With DFT-r2SCAN, we obtain for rhombohedral S in R-3 (+1.5% biaxial strain in the (0001) plane) a calculated direct band gap of 2.538 eV.
With r2SCAN+D3(BJ), we obtain for TiSHBr in No. 160 a photon energy at which the absorption coefficient reaches 10 μm⁻¹ of 1.613 eV, a reflectance at 589 nm of 28.89 %, an index of refraction at 589 nm of 3.257, an extinction coefficient at 589 nm of 0.448, an index of refraction at 193 nm of 1.453 and an extinction coefficient at 193 nm of 1.448.
With DFT-r2SCAN, we obtain for TaNb₂W₅ in No. 69 a mean density of states in a window of roughly ±0.4 eV centred on EF of 0.523 states/eV per atom.
With DFT (LDA), we obtain for LiTiCoSn in No. 216 (lattice fixed to that of LiTiRhSn) a K0 of 90 GPa.
Calculations on MnAuCu in No. 107 with PET-OMat-S (machine-learned potential) yield a Voigt–Reuss–Hill shear modulus of 31.07 GPa, a Young's modulus (Voigt–Reuss–Hill average) of 85.86 GPa, an elastic modulus C11 of 126.2 GPa, an elastic modulus C12 of 122.9 GPa, an elastic modulus C13 of 103.3 GPa and an elastic modulus C33 of 187.6 GPa.
With DFT-PBEsol, we obtain for Al₃GaBP₅ in No. 8 a calculated band gap Eg of 0.87 eV.
With WC, we obtain for MgSiO₃ post-perovskite an electron effective mass m* of 0.38 m_e.
With PBEsol+DMFT, we obtain for HfZrIr2Co2Pb2 in P-4m2 a calculated band gap Eg of 0.00 eV.
With DFT-r2SCAN, we obtain for W₂S in No. 12 (lattice fixed to that of W₂Se) a mean density of states in a window of roughly ±0.4 eV centred on EF of 0.542 states/eV per atom.
In experiments on C7H7N5O2S (P-1), a = 7.04, b = 7.171, c = 10.367 Å (single crystal, 296 K, single-crystal X-ray diffraction, on the paper's own axes). Calculations on C₇H₇N₅O₂S in No. 2 (external pressure of 6 GPa) with r2SCAN+D3(BJ) yield a lattice parameter a of 6.331 Å, a lattice parameter b of 6.769 Å, a unit-cell parameter c of 9.374 Å, a mass density of 2.034 g cm⁻³, an average nearest-neighbor distance of 1.164 Å and a shortest H–neighbor distance in the first coordination shell of 1.007 Å.
With DFT-r2SCAN, we obtain for Mn₃Se₄ in No. 176 (ferromagnetic order) a lattice parameter a of 10.04 Å, a unit-cell parameter c of 3.839 Å, a mass density of 4.768 g cm⁻³ and an average nearest-neighbor distance of 2.591 Å.
Calculations on CsYMnCl₆ in No. 162 with DFT-r2SCAN (remark: doubtful) yield an electron effective mass m* of 2.48 m_e.
With DFT-HSE06, we obtain for Yb₂O₂S in No. 164 (external pressure of 3 GPa) a K0 of 153 GPa.
Calculations on CsNiO2 in Cmcm (spins alternating (001) planes) with DFT-r2SCAN yield a mass density of 4.269 g cm⁻³ and an average nearest-neighbor distance of 2.099 Å.
With r2SCAN+D3(BJ), we obtain for C₈H₈I₄ in No. 14 ([010] axis strained uniaxially by +3%) a harmonic mean of the directional hole effective masses of 1.384 m_e.
Calculations on Cs₃Fe₂NiF₉ in No. 5 with PBE+U yield a lattice parameter a of 11.03 Å, a lattice parameter b of 6.323 Å, a unit-cell parameter c of 8.518 Å and a ∠(a, c) of the conventional cell of 116.1 deg.
Calculations on Ba₂AuAg₃Ge₄ in No. 115 with PET-OMAD-S (machine-learned potential) (remark: without LO-TO splitting) yield a top zone-centre optical mode of 168 cm-1.
With SG4, we obtain for HgMg₂Te₃ in No. 44 a formation energy from the elements of -0.52 eV/atom.
With DFT-r2SCAN, we obtain for MgMoF₆ in No. 163 (biaxial ε∥ = -0.8%, (0001) plane) a magnetic moment of 0.25 μB per atom.
Calculations on NiAg₇ in No. 139 with EAM (force field) yield a K0 of 111 GPa.
With DFT-r2SCAN, we obtain for VRhCoIr in No. 47 ((001) biaxial strain, ε∥ = +1.6%, ε⊥ = 0) (remark: doubtful) an E_strain of 13.25 meV per atom.
Calculations on Ag₂AuSb₄ in No. 12 (biaxial ε∥ = +0.5%, (001) plane) with DFT-PBEsol yield an average volume per atom of 24.3 A^3/atom.
Calculations on Fe₂Pt₃Pd₂ in No. 12 (spin-parallel state) with DFT (LDA) yield a magnetic moment of 1.01 μB per atom.
With DFT-r2SCAN, we obtain for V₂CuGe in No. 40 an average volume per atom of 13.2 A^3/atom.